Calculated properties

## B19 MoPt
AM05 results
a-axis length: 4.446 angstrom
cell parameter along the b axis: 2.713 angstrom
unit cell dimension c: 4.903 angstrom
expt.: a = 4.475, b = 2.729, c = 4.914 Å (on the paper's own axes)